Calculated properties

Q: What does DFT (PBE) give for V8NiAg2Cu [P4/mmm]?
A: The largest on-site spin moment is 0.000 Bohr magnetons.

Task: estimate the DFT (PBE) result for Ag5AuSn2 [Pm].
Answer: density of electronic states g(E) within roughly 0.2 eV on either side of the Fermi level 0.263 states/eV per atom

When unstrained LiNbO3 (R3c) is measured, the volume is 10.62 Å³/atom (diffraction).
Q: What does DFT (PBEsol) give for ferroelectric LiNbO3 [R3c] (+1% uniaxial strain parallel to [11-20])?
A: The cell volume per atom is 11 Å3/atom.

Task: estimate the DFT (PBEsol) result for Ba3Hf2SnO9 [P4/mmm].
Answer: electron effective mass m* 0.44 m_e

Q: What does DFT (PBEsol) give for Hf3SnO8 [Amm2]?
A: The direction-averaged hole mass m_h (harmonic mean) is 1.450 m_e.

Q: What does DFT (PBE) give for Cd2AsBr [P3m1] (-0.5% (0001) biaxial strain)?
A: The cell volume per atom is 33 Å3/atom.

Q: What does LAK give for Na2TaNbO6 [Fm-3m]?
A: The electron effective mass m* is 0.45 m_e.

Q: What does vdW-DF2 give for Mg2SSe [P-4m2] (-0.5% uniaxial strain along [110])?
A: The cell volume per atom is 26 Å3/atom.